DFT results

crystal  space group  case  theory  calculated minimum vertical band gap [eV]  measured
Ca2NH  P-3m1  -  GW (G0W0 from PBE)  2.642  -
calcite-type ScBO3  R-3c  -  AM05  4.261  -
Zn2SSe  P-4m2  -1.2% uniaxial strain along [001]  PBEsol+U  1.670  -
Zr3TiO8  Pmm2  -  HSEsol  4.444  -
ZnCd3Te4  P-43m  -1.2% uniaxial strain along [110]  r²SCAN+D3(BJ)  1.439  -
Cd2CaP2  P-3m1  +1.6% uniaxial strain along [11-20]  GW (G0W0 from PBE)  1.349  unstrained Cd2CaP2 (P-3m1): band gap 1.58 eV (powder, photoluminescence)
Nb2O5  Pbam  -  HSE06@PBE  4.426  Nb2O5 (orthorhombic T-phase, Pbam): band gap 3.42 eV (powder, UV-vis spectroscopy)
ordered InSe0.5S0.5  -  2D slab, +4% uniaxial strain in its plane, at right angles to a shortest lattice vector  PBE0@PBE  3.031  -
Mo4S3Se4Te  Pm  -  GLLB-SC  1.493  -
Al2MgS2Se2  I4_1md  +3.6% biaxial strain in the (001) plane, other dimensions held  DFT-PBEsol  1.635  -
ordered Ge1.5Si1.5N4  P-6  +3% uniaxial strain along [1-100]  DFT-r2SCAN  3.437  -
TiAsCl  P3m1  +1% biaxial strain in the (0001) plane, other dimensions held  PBEsol0  2.342  -
Al2ScYN4  Pmm2  -4.5% uniaxial strain along [100], other dimensions held  DFT-HSE06  1.819  -
Ga2YN3  P3m1  -  DFT-HSE06  2.318  -
ordered In0.5Ga1.5O3  R3  -  DFT-r2SCAN  2.655  In0.5Ga1.5O3 (alloy, monoclinic beta-Ga2O3 type (dominant), C2/m): band gap 4.55 eV (film)
MgO  Fm-3m  -  HSE06@PBE  6.631  band gap 7.8 eV
Mo2S3Te  P3m1  +0.5% uniaxial strain along [11-20]  DFT-HSE06  1.121  -
TaY3O7  Cmmm  -  HSE06@PBE  5.301  -
Al3InZn2O8  Cm  +2% uniaxial strain along [100]  HSE06@PBE  3.838  -
ordered Hg0.25Zn0.75S  P3m1  +1.5% biaxial strain in the (0001) plane  HSE06@PBE  1.740  -
ZrO2  I4/m  -  DFT-PBEsol  4.256  ZrO2 (monoclinic, P21/c): smallest direct gap 5.3 eV (electron energy loss spectroscopy)
ZrSSe  -  2D slab, -1.6% biaxial strain in its plane  HSE06@PBE  2.251  -
ordered Al1.5Ga0.5O3  R3  -  DFT-r2SCAN  5.822  Al1.5Ga0.5O3 (alloy, R-3c): band gap 7.88 eV (film, XPS energy-loss onset)
ordered GeS0.5Se0.5  Pmc2_1  +3% biaxial strain in the (001) plane, other dimensions held  PBE0@PBE  2.467  unstrained GeS0.5Se0.5 (alloy, Pnma): smallest direct gap 1.38 eV (polarised absorption and photoreflectance)